DFT results

EAM (force field) predicts that NiFe in P4mm, tetragonal has a volume of 10.5 Å³/atom. In experiments on NiFe (P4/mmm), the volume is 11.49 Å³/atom (diffraction). MEAM (force field) predicts that MnFe3 in C2/m, monoclinic (remark: doubtful) has a volume of 11.9 Å³/atom. PBE+D3 gives ordered In0.5Ga0.5S in P-6m2, hexagonal a volume of 24.4 Å³/atom. optB88-vdW gives SnSi7 in P3m1 (+2% biaxial strain in the (0001) plane, other dimensions held) a calculated band gap of 0.00 eV.